DFT results

| crystal | symmetry | observed | functional | compression modulus [GPa] |
|---|---|---|---|---|
| rhombohedral Ti₄Co₆Rh₂In₃Ge | #166 | - | r2SCAN | 152 |
| hexagonal yttria | #194 | Y2O3 (Ia-3): bulk modulus 146 GPa (powder, equation of state) | r2SCAN | 143 |
| triclinic Fe₁₁V₈O₃₀ | #2 | - | r2SCAN+U | 181 |
| hexagonal TiNbN₂ | #194 | - | r2SCAN | 307 |
| rhombohedral LiCuO₂ | #166 | - | r2SCAN+U | 135 |
| Ni3Pd4Ga | Im-3m | - | PBEsol | 205 |
| triclinic Li₂AgF₆ | #2 | - | r2SCAN | 28 |
| PNF2 | Cmc21 | - | r2SCAN+rVV10 | 18 |
| orthorhombic Ni₂Pd₆B | #47 | - | PBEsol | 201 |
| Ba3PbSe4 | Pm-3m | - | r2SCAN+rVV10 | 43 |
| trigonal Sb₂B₃N₃TeI | #150 | - | r2SCAN+rVV10 | 51 |
| Ti3Mn3GeSi2 | Pnma | - | r2SCAN | 125 |